DFT results

compound & symmetry & case & method & volume [Å³ per atom] & expt. \\
\hline
rhombohedral CrCl$_3$ & - & -1.5% [11$\bar{2}$0] uniaxial strain & rVV10 & 22.1 & unstrained CrCl3 (P3212): volume 22.60 Å³/atom (diffraction) \\
rhombohedral Co$_2$AgCu & R3m, no. 160 & +1% equibiaxial strain in (0001) & EAM (force field) & 13.3 & - \\